crystal & symmetry & theory & volume per atom [Å³ per atom] & experiment \\
\hline
nickel oxide Ni$_{5}$O$_{6}$ & #12 & r2SCAN+U & 9.6 & - \\
Ba$_{2}$CuScO$_{3}$Te & #129 & r2SCAN+rVV10 & 18.8 & - \\
Sr$_{3}$Hg$_{9}$TeS$_{11}$ & #5 & r2SCAN+rVV10 & 25.4 & - \\
Ag$_{7}$ZnGa$_{7}$TcTe$_{4}$S$_{12}$ & #1 & r²SCAN & 23.6 & - \\
O7 Pb1 Sm2 Zr1 & No. 40 & r²SCAN & 13.9 & - \\
Mn-Fe-Ni-Al compound Mn$_{2}$FeNiAl$_{4}$ & #12 & r²SCAN & 13.0 & - \\
β-AgI & #186 & r2SCAN+rVV10 & 34.6 & volume 34.03 Å³/atom (diffraction) \\
SrLaIn2As3 & P3m1 & r²SCAN & 29.1 & - \\
L12 VPd$_{3}$ & - & r²SCAN & 14.6 & VPd3 (I4/mmm): volume 14.34 Å³/atom (diffraction) \\
ScGaHfSe4 & P21/m & r2SCAN+rVV10 & 24.4 & - \\
ordered WTe$_{0.5}$Se$_{1.5}$ & #194 & r2SCAN+rVV10 & 22.0 & - \\
lanthanum yttrium nitride LaY$_{3}$N$_{4}$ & #129 & PBEsol & 15.3 & - \\